[hybrid DFT (HSE06)] Mn2NiTl2O6 (No. 148) (remark: the magnetic order is undecided): net moment = 0.4 μB per atom
[HSE06, with r2SCAN's spin-orbit correction] Sr3Si2As4 (No. 15): calculated band gap in the cell = 1.47 eV
[hybrid DFT (HSE06)] MnSb2O6 (P-31m): net moment = 0.0 μB per atom [observed: saturation moment per atom = 0.5444 μB (powder, in a saturating field, 2.4 K, pulsed-field magnetisation up to 25 T)]
[hybrid DFT (HSE06)] orthorhombic perovskite scandium chromite: volume = 10 Å³ per atom
[DFT (r2SCAN)] Nb5H4 (I4/m): density = 7.65 g/cm³, energy above competing phases = 27 meV/atom, cohesive energy = 4.85 eV/atom, states at Fermi level = 0.20 per eV per atom
[r2SCAN+rVV10] CuCaSb (No. 194), (11-24) surface plane: surface energy = 0.9 J/m²
[hybrid DFT (HSE06)] Sr2Sn (Pnma): calculated least direct gap = 0.59 eV, calculated band gap with spin-orbit coupling = 0.56 eV
[r2SCAN+U] CrGaTeO6 (No. 102): density = 6.12 g/cm³, energy above competing phases = 0 meV/atom
[DFT (r2SCAN)] PtMgO3 (No. 148): volume = 11 Å³ per atom
[hybrid DFT (HSE06)] Li2GeN2 (P21/c): calculated band gap = 4.2 eV
[r2SCAN+DMFT at 600 K with a fixed double counting, paramagnetic] Al5NiY (No. 123): paramagnet's gap by DMFT = 0.0 eV, mass enhancement by DMFT = 1.03, electronic heat capacity coefficient γ by DMFT, per formula unit = 4.2 mJ/(mol K²), largest instantaneous local moment along one axis by DMFT = 0.93 μB, paramagnet's largest lasting local moment along one axis by DMFT = 0.00 μB
[PBEsol+DMFT at 600 K with U = 3 eV and J = 0.62 eV, paramagnetic] NbRuSr2O6 (No. 87), u: 3.0, j: 0.62, double counting: following, bands: pbesol, kelvin: 600: paramagnet's gap by DMFT = 0.0 eV, mass enhancement by DMFT = 2.08, electronic heat capacity coefficient γ by DMFT, per formula unit = 34.7 mJ/(mol K²), paramagnet's largest lasting local moment along one axis by DMFT = 0.75 μB, largest instantaneous local moment along one axis by DMFT = 1.43 μB
[DFT (r2SCAN)] MoVZr (No. 74), (110) surface plane: surface energy = 2.5 J/m²
[PBEsol+DMFT at 600 K with a fixed double counting] CdPd12Mn3 (No. 123): magnetic ions' share of the states at the poorer edge of the gap by DMFT, taken as 0 if there is no gap or a wide band sets it = 0.00 %
[DFT (r2SCAN)] barite-type calcium sulfate: volume = 12 Å³ per atom [observed: CaSO4 (Cmcm): volume = 12.73 Å³/atom (diffraction)]
[DFT (r2SCAN)] Zn2MgP2 (No. 164): net moment = 0.0 μB per atom